Simulation summary

Y6In3O2 in I4/mmm, no. 139, (001)-plane biaxial strain: +1.6% / r²SCAN / volume 25 Å3/atom
MoIr in Pnma, no. 62, ε_[001] = -2%, uniaxial / PET-OMAD-S (machine-learned potential) / E(ε) − E(0) 6.972 meV/atom / stress along the uniaxial loading direction (positive for tension) -8.345 GPa
La2MoO6 in I-42m, no. 121, pressurized to 6 GPa / r²SCANh / calculated smallest valence-to-conduction band gap at the same k-point 4.788 eV / median photon energy hν for optical transitions 9.304 eV; vs expt.: La2MoO6 (I-42m) at ambient pressure: band gap = 3.65 eV (powder, absorption edge from reflection spectrum)
MoTe2F in R-3m, no. 166 / r²SCAN (remark: doubtful: a missing or small moment may come from starting with too little spin, or none) / formation energy from the elements -0.4 eV/atom
ordered Hf0.2Ti0.8Se2 in P-3m1, no. 164 / rev-vdW-DF2 / volume 22 Å3/atom
epsilon-Bi2O3 in Pccn, no. 56 / evGW0@PBEsol / calculated bandgap 3.2 eV; vs expt.: Bi2O3 (P21/c): band gap = 2.9 eV
BaScSiF in P4/nmm, no. 129 / revM11 / calculated smallest valence-to-conduction band gap at the same k-point 5.647 eV
TaTcIrIn in P42/mmc / PET-OMAD-S (machine-learned potential) / lowest q = 0 optical phonon frequency ν_opt (minus sign if imaginary) 91.31 cm⁻¹
Mo3S4Se2 in P3m1 / HSE06+D3(BJ) / calculated smallest valence-to-conduction band gap at the same k-point 1.283 eV
VCrIr6 in P4/mmm, no. 123 / SevenNet-l3i5 (machine-learned potential) / lowest q = 0 optical phonon frequency ν_opt (minus sign if imaginary) 63.54 cm⁻¹
Sb2AlPAs2 in P3m1, at 3 GPa / GGA-PBEsol / density of states N(E) averaged over approximately E_F ± 0.4 eV 0.324 states/eV per atom
wurtzite GeC in P6_3mc, no. 186, (0001)-plane biaxial strain: -2.25% / GGA-PBEsol / E(ε) − E(0) 19.82 meV/atom / ⟨σ_∥⟩ (tension positive) -12.34 GPa
C7H4BrNS in P21 / HSE06+D3 (remark: doubtful) / reciprocal of the direction-averaged inverse hole effective mass 4.774 m_e
C6H8As2O4S in P2_1/m, no. 11 / r²SCAN+D3(BJ) (remark: doubtful: two programs disagree under rVV10) / calculated smallest valence-to-conduction band gap at the same k-point 1.405 eV
SrCaIrPtSn4 in Amm2, +0.5% biaxial strain in the (001) plane / HISS / density of states N(E) averaged over approximately E_F ± 0.2 eV 0.288 states/eV per atom / E(ε) − E(0) 0.786 meV/atom / ⟨σ_∥⟩ (tension positive) 1.009 GPa
In2Ge2O7 in Fd-3m, +1.5% biaxial strain in the (111) plane, other dimensions held / PBE0 / calculated bandgap 3.5 eV; vs expt.: unstrained In2Ge2O7 (C2/m): band gap = 4.43 eV
ScZrP2 in R-3m, no. 166, ε_[0001] = -1.2%, uniaxial / PET-MAD-S 1.6 (machine-learned potential) / volume 19 Å3/atom
La2Co2Ga in R-3m, no. 166 / GGA-PBEsol / volume 24 Å3/atom
Zr3Co3Zn2Hg in Amm2, no. 38, 50% unlike-species pairs, Amm2 ordering / r²SCAN / formation energy from the elements -0.2 eV/atom
Cd2MgSSe2 in P-3m1 / PET-MAD-S 1.6 (machine-learned potential) / volume 21 Å3/atom
C4Se6 in P2_1/c, no. 14, pressurized to 2 GPa / SG4 (remark: doubtful) / reciprocal of the direction-averaged inverse hole effective mass 1.357 m_e
ReRuFeAl in F-43m, no. 216 / MACE-MPA-0 (machine-learned potential) (remark: without LO-TO splitting) / highest optical phonon frequency at Γ 301 cm⁻¹
Ca2CrO4 in I4/mmm, no. 139, +4.5% [110]/[001] shear strain / GGA-PBEsol / density of states N(E) averaged over approximately E_F ± 0.2 eV 0.324 states/eV per atom / spin polarisation near the Fermi level 85.36 % / largest single-site spin moment (m_max) 1.616 μB / E(ε) − E(0) 6.260 meV/atom / shear stress σ_s 3.899 GPa
ordered Ag2GeS2Te0.5Se0.5 in Cm, no. 8, (001)-plane biaxial strain: +1% / HSE / calculated smallest valence-to-conduction band gap at the same k-point 1.430 eV